Calculated properties

With HSE06, we obtain for tetragonal Cu7 O9 Sr2 (space group #131) a calculated bandgap energy of 2.1 eV. With r2SCAN, we obtain for tetragonal O1 Rh1 Y3 (space group #140) a calculated bandgap energy of 0.0 eV. With r2SCAN, we obtain for monoclinic Hf1 O16 Po7 (space group #15) a calculated bandgap energy of 2.7 eV. Calculations on orthorhombic S2 Se1 Sn3 (space group #62) with HSE06 yield a calculated bandgap energy of 1.1 eV. With HSE06, we obtain for tetragonal Hf1 O4 Si1 (space group #141) a calculated bandgap energy of 7.2 eV. When Hf1 O4 Si1 (amorphous) is measured, the band gap is 6.0 eV. With HSE06, we obtain for monoclinic Al1 Ca2 O6 Sb1 (space group #14) a calculated bandgap energy of 5.1 eV. With r2SCAN+rVV10, we obtain for rhombohedral Sb4 Sn1 (space group #166) a calculated bandgap energy of 0.0 eV. Calculations on orthorhombic B6 Ca1 N4 O4 (space group #60) with HSE06 yield a calculated bandgap energy of 6.1 eV. With HSE06, we obtain for trigonal Ag2 In1 Ir1 O4 (space group #162) a calculated bandgap energy of 1.2 eV. With HSEsol, we obtain for orthorhombic Ag1 Au4 Br2 I3 (space group #20) a calculated bandgap energy of 2.7 eV. With HSE06, we obtain for rhombohedral As3 Si1 (space group #166) a calculated bandgap energy of 0.9 eV. Calculations on (NO)F·4HF (space group Cc) with r2SCAN+rVV10 yield a calculated bandgap energy of 4.0 eV. Calculations on monoclinic ordered CdSb0.75As0.25 (space group #7) with HSE06 yield a calculated bandgap energy of 0.4 eV. Calculations on alpha-BiB3O6 (space group #5) with r2SCAN yield a calculated bandgap energy of 4.4 eV. When BiB3O6 (C2) is measured, the band gap is 4.55 eV (single crystal). Calculations on orthorhombic S2 Si4 Te1 (space group #31) with HSE06 yield a calculated bandgap energy of 0.8 eV. Calculations on orthorhombic Ge1 Si1 Y1 (space group #63) with r2SCAN yield a calculated bandgap energy of 0.0 eV. With HSE06, we obtain for Rb2BiTaO6 (space group Fm-3m) a calculated bandgap energy of 2.0 eV. With TASK, we obtain for rhombohedral As1 In1 Se3 (space group #160) a calculated bandgap energy of 1.1 eV. With r2SCAN+rVV10, we obtain for rucklidgeite (PbBi2Te4) (space group #166) a calculated bandgap energy of 0.8 eV. In the lab, it shows a band gap of 0.23 eV (an indirect gap, at 17 K, by angle-resolved photoemission, on a single crystal). Calculations on hexagonal Al9 Ba1 Co2 (space group #191) with r2SCAN yield a calculated bandgap energy of 0.0 eV. When it is measured, the band gap is 0 eV (hexagonal BaFe2Al9 type, metallic, no gap). Calculations on LiInO2 (space group I41/amd) with HSE06 yield a calculated bandgap energy of 3.4 eV. Experimentally, it has an optical gap of 4.0 eV (from a Tauc plot, at an unstated temperature, by diffuse reflectance, on a powder). With HSE06, we obtain for tetragonal Be1 In2 Te4 (space group #82) a calculated bandgap energy of 1.8 eV. Calculations on triclinic Mo10 Pb1 Re2 S10 Se6 Th1 (space group #2) with r2SCAN yield a calculated bandgap energy of 1.0 eV. With HSE06, we obtain for monoclinic ordered Cs0.5Rb0.5Bi (space group #4) a calculated bandgap energy of 0.8 eV.